Simulation summary

With SevenNet-0 (machine-learned potential), we obtain for MgZnO₂ (#123) a volume per atom of 9.9 Å3/atom.

With vdW-DF-C09, we obtain for PbGeSi (#5) a volume per atom of 27.4 Å3/atom.

Measurements on Zn (P63/mmc) find a volume of 15.21 Å³/atom (diffraction). Calculations on hcp zinc (#194) with DFT-PBE yield a volume per atom of 15.2 Å3/atom.

Calculations on Ga₅AlP₆ (#1) with DFT-PBEsol yield a volume per atom of 20.1 Å3/atom.

Calculations on CdZn5Te3Se3 (Cm) with Stillinger-Weber (force field) yield a volume per atom of 26.4 Å3/atom.

Calculations on AlIn₃N₄ (#215) with r2SCAN+D3(BJ) yield a volume per atom of 14.0 Å3/atom.

Calculations on NaZnAs (#129) with DFT (r2SCAN) yield a volume per atom of 20.2 Å3/atom.

Calculations on KNaGa₂Te₄ (#97) with DFT-PBEsol yield a volume per atom of 29.3 Å3/atom.

In the lab, ZnGeAs2 (I-42d) shows a volume of 22.40 Å³/atom (diffraction). With DFT-PBE, we obtain for chalcopyrite zinc germanium arsenide (#122) a volume per atom of 23.5 Å3/atom.

In experiments on Ag2Se (P212121), the volume is 19.86 Å³/atom (290 K, diffraction). Calculations on Ag2Se (Fm-3m) with PET-MAD-S 1.6 (machine-learned potential) yield a volume per atom of 21.9 Å3/atom.

With SevenNet-l3i5 (machine-learned potential), we obtain for Be₃FeCoZn₃ (#115) a volume per atom of 11.0 Å3/atom.

Calculations on PtGe₄ (#125) with DFT-PBEsol yield a volume per atom of 17.6 Å3/atom.

Calculations on Ag₂Al₃ (#164) with DFT (r2SCAN) yield a volume per atom of 17.7 Å3/atom.

With DFT-PBEsol, we obtain for Ba₂TiSnO₆ (#225) a volume per atom of 13.3 Å3/atom.

Calculations on Sn4S5Se3 (Cm) with PBE+D3(BJ) yield a volume per atom of 23.8 Å3/atom.

Calculations on Ru₂GeSi (#4) with DFT-PBE yield a volume per atom of 14.0 Å3/atom.

Experiment gives NaIn (Fd-3m) a volume of 24.63 Å³/atom (diffraction). With DFT-PBE, we obtain for NaIn (#221) a volume per atom of 27.3 Å3/atom.

Calculations on WGeSi (I4mm) with DFT-PBE yield a volume per atom of 14.6 Å3/atom.

Calculations on AlBP₂ (#115) with DFT (r2SCAN) yield a volume per atom of 15.8 Å3/atom.

Calculations on Ga₄SbAs₂P (#111) with PET-OMat-S (machine-learned potential) yield a volume per atom of 24.6 Å3/atom.

Calculations on BaSrTi₂O₆ (BST50) (#225) with SevenNet-0 (machine-learned potential) yield a volume per atom of 12.7 Å3/atom.

With r2SCAN+rVV10, we obtain for PdNiSi2 (Pmn21) a volume per atom of 13.3 Å3/atom.

Calculations on Sn₂SSe₃ (#6) with rev-vdW-DF2 yield a volume per atom of 26.0 Å3/atom.

In the lab, NbC (Fm-3m) shows a volume of 11.16 Å³/atom (diffraction). With PET-MAD-S 1.6 (machine-learned potential), we obtain for rock-salt niobium carbide (#225) a volume per atom of 11.4 Å3/atom.

With PET-OMat-S (machine-learned potential), we obtain for Ge₅C₃ (#215) a volume per atom of 14.7 Å3/atom.

With SevenNet-0 (machine-learned potential), we obtain for LaScSb₂O₆ (#160) a volume per atom of 18.5 Å3/atom.

With PET-MAD-S 1.6 (machine-learned potential), we obtain for HfZr₃Nb₄N₈ (#187) a volume per atom of 11.3 Å3/atom.

With BLYP+D3, we obtain for Mg3ZnS4 (Cmmm) a volume per atom of 18.0 Å3/atom.

Calculations on Au₃CuSn₄ (#164) with DFT-PBEsol yield a volume per atom of 21.4 Å3/atom.

Calculations on half-Heusler TiCoSb (F-43m) with DFT-PBE yield a volume per atom of 17.0 Å3/atom.

With DFT (LDA), we obtain for Ta₆CN₂ (#149) a volume per atom of 13.1 Å3/atom.

Experimentally, ZnS (P63mc) has a volume of 19.81 Å³/atom (diffraction). Calculations on wurtzite zinc sulfide with DFT-PBE yield a volume per atom of 20.2 Å3/atom.